1. Fe3Al (Fm-3m, cubic): DFT (PBE) ΔH_f -0.2 eV/atom [measured: formation enthalpy = -78 kJ/mol (assessed experimental data)]